Simulation summary

## AuC2SiTa4 in P-6m2
r2SCAN results
volume per atom: 14 Å^3/atom

## AlCuNiZn in F-43m
r2SCAN results
volume per atom: 12 Å^3/atom

## C20H20Cl4CuN14 in P-1
r²SCAN+rVV10 results
volume per atom: 11 Å^3/atom

## La2N4Np in Pbam
r2SCAN results
volume per atom: 16 Å^3/atom

## GeLiMgNa in F-43m
r2SCAN results
volume per atom: 18 Å^3/atom

## PbO in Pnma
r²SCAN+rVV10 results
volume per atom: 19 Å^3/atom
lab value: PbO (P4/nmm): volume 19.64 Å³/atom (diffraction)

## BiMg3 in I4/mmm
r2SCAN results
volume per atom: 24 Å^3/atom

## LaMg4Sn2 in P42/mnm
r2SCAN results
volume per atom: 25 Å^3/atom

## GeLa2Ni4Sn3 in P-4m2
r2SCAN results
volume per atom: 20 Å^3/atom

## Fe3PW2 in P63/mmc
r2SCAN results
volume per atom: 12 Å^3/atom

## Ge2O6VZn in P21/c
r²SCAN+U results
volume per atom: 12 Å^3/atom

## Na3BeO3 in P21/c
r2SCAN results
volume per atom: 11 Å^3/atom